DFT results

Compound, Symmetry, System, Method, Result, expt.
Nb3C2, P4/mbm, keeping the Nb3B2 lattice, PBEsol, calculated band-gap energy 0.00 eV, -
TiZrS4, Imma, -, vdW-DF2, formation energy per atom -1.61 eV per atom, -
NiSrSiN, P4/nmm, -, PBEsol, elastic modulus C33 207.3 GPa; elastic modulus C44 52.17 GPa; ν_VRH 0.298; longitudinal acoustic velocity (polycrystalline average) 5.936 km/s; vt (polycrystal) 3.186 km/s; Debye temperature from elastic constants 427.8 K, -
rock-salt calcium selenide, Fm-3m, -, HISS, calculated band-gap energy 3.44 eV, band gap = 3.85 eV